First-principles data

formula	space group	system	theory	remark	result	experiment
InNaO	P4/mmm	+1.5% biaxial strain parallel to (001)	revTPSS	-	D(E) averaged from about 0.2 eV below to about 0.2 eV above EF 0.222 states/eV per atom; average Fermi velocity 5.291 10⁵ m/s	-
AlC2MgNi6	P4/mmm	-	PBE	-	D(E) averaged from about 0.2 eV below to about 0.2 eV above EF 0.556 states/eV per atom	-
CPbTi2 MAX phase	-	-1.5% biaxial strain parallel to (0001)	PBEsol	-	D(E) averaged from about 0.2 eV below to about 0.2 eV above EF 0.510 states/eV per atom; strain energy 8.009 meV/atom; mean in-plane normal stress in the tension-positive convention -5.123 GPa	-
Ti3Mn3InBi	Amm2	-	r2SCAN	doubtful	D(E) averaged from about 0.2 eV below to about 0.2 eV above EF 0.764 states/eV per atom; spin polarization near EF -2.46 %; maximum spin magnetic moment on a single atom 3.322 Bohr magnetons	-
CuLi2Sb	Fm-3m	-	PBEsol	-	D(E) averaged from about 0.2 eV below to about 0.2 eV above EF 0.333 states/eV per atom; average Fermi velocity 6.409 10⁵ m/s; C11 50.42 GPa; C12 62.71 GPa; C44 62.78 GPa	-
ZrTiSi2	Pmmm	at 4 GPa	PBEsol	doubtful: the k-mesh, or the interpolation on it, may be too coarse	D(E) averaged from about 0.2 eV below to about 0.2 eV above EF 0.500 states/eV per atom; average Fermi velocity 4.882 10⁵ m/s	-
PbTi2ZrO6	P4/mmm	-	PBEsol	-	D(E) averaged from about 0.2 eV below to about 0.2 eV above EF 0.530 states/eV per atom; spin polarization near EF 34.94 %; maximum spin magnetic moment on a single atom 0.505 Bohr magnetons	-
NbO6Pb2Zr	P4/mmm	+1% biaxial strain parallel to (001)	r2SCAN	-	D(E) averaged from about 0.2 eV below to about 0.2 eV above EF 0.455 states/eV per atom; strain energy 2.957 meV/atom; mean in-plane normal stress in the tension-positive convention 3.452 GPa	-
CuIn3	I4/mmm	-	PBEsol	-	D(E) averaged from about 0.2 eV below to about 0.2 eV above EF 0.417 states/eV per atom; average Fermi velocity 12.73 10⁵ m/s	-
Ag2InNi	P3m1	at 4 gigapascals	RPBE	-	D(E) averaged from about 0.2 eV below to about 0.2 eV above EF 0.576 states/eV per atom; average Fermi velocity 5.274 10⁵ m/s	-
TiTaW2	P4/mmm	-	MS2	-	D(E) averaged from about 0.2 eV below to about 0.2 eV above EF 1.190 states/eV per atom; average Fermi velocity 4.907 10⁵ m/s	-
Sn4C3Ge	R3m	+1.6% biaxial strain in the (0001) plane	rev-vdW-DF2	-	D(E) averaged from about 0.2 eV below to about 0.2 eV above EF 0.170 states/eV per atom	-
CoW2	Fmmm	at the lattice parameters of Fe2Co	optB86b-vdW	-	D(E) averaged from about 0.2 eV below to about 0.2 eV above EF 0.733 states/eV per atom; average Fermi velocity 4.789 10⁵ m/s	-
GaP3Y2	P-6m2	-	PBEsol	doubtful	D(E) averaged from about 0.2 eV below to about 0.2 eV above EF 0.298 states/eV per atom	-
Cl3HgNa2	P-3m1	-	AM05	-	D(E) averaged from about 0.2 eV below to about 0.2 eV above EF 0.765 states/eV per atom	-
Cd5ZnP2BiAs	Amm2	+3% biaxial strain in the (001) plane	PBE+D4	-	D(E) averaged from about 0.2 eV below to about 0.2 eV above EF 0.120 states/eV per atom	-
CoCuGe2	Pmn21	-0.5% biaxial strain in the (100) plane	PBEsol	-	D(E) averaged from about 0.2 eV below to about 0.2 eV above EF 0.393 states/eV per atom; strain energy 0.330 meV/atom; mean in-plane normal stress in the tension-positive convention -0.677 GPa	-
L12 Fe3Ga	-	[001] axis strained uniaxially by -2.4%	LAK	-	D(E) averaged from about 0.2 eV below to about 0.2 eV above EF 0.479 states/eV per atom; average Fermi velocity 4.130 10⁵ m/s; spin polarization near EF -27.15 %; maximum spin magnetic moment on a single atom 2.702 Bohr magnetons	unstrained Fe3Ga (Fm-3m): ordered moment 2.5 μB (for Fe)
MnSe	P63/mmc	-	PBEsol	not the ground state	D(E) averaged from about 0.2 eV below to about 0.2 eV above EF 0.789 states/eV per atom; average Fermi velocity 3.854 10⁵ m/s; spin polarization near EF -8.74 %; maximum spin magnetic moment on a single atom 3.609 Bohr magnetons	-
Pb2NCl	P-4m2	-	PBEsol	-	D(E) averaged from about 0.2 eV below to about 0.2 eV above EF 0.466 states/eV per atom; average Fermi velocity 3.483 10⁵ m/s	-
ordered PtNiGe0.5Si1.5	Pm	[100] axis strained uniaxially by +1.5%	r2SCAN	-	D(E) averaged from about 0.2 eV below to about 0.2 eV above EF 0.242 states/eV per atom	-
ordered Sn0.25Si0.25Ge0.5	R3m	-0.8% biaxial strain parallel to (0001)	LDA	-	D(E) averaged from about 0.2 eV below to about 0.2 eV above EF 0.075 states/eV per atom; strain energy 1.653 meV/atom; mean in-plane normal stress in the tension-positive convention -1.227 GPa	-
AgHgIn6	P-6m2	-1.5% biaxial strain parallel to (0001)	PBEsol	-	D(E) averaged from about 0.2 eV below to about 0.2 eV above EF 0.418 states/eV per atom; strain energy 2.929 meV/atom; mean in-plane normal stress in the tension-positive convention -1.144 GPa	-
Al2InNSb2	I-4m2	-	PBE	-	D(E) averaged from about 0.2 eV below to about 0.2 eV above EF 0.362 states/eV per atom	-